Simulation summary

Compound, Symmetry, System, lab value, Functional, Calculated minimum direct band gap [eV]
Ba3Sn2, P43212, "-1.5% uniaxial strain along [001], other dimensions held", -, HSE06@PBE, 0.999
monoclinic GaAlO3, C2/m, -1% biaxial strain in the (001) plane, "GaAlO3 (alloy, R-3c): band gap = 6.45 eV (film, XPS energy-loss onset)", PBE0@PBE, 6.287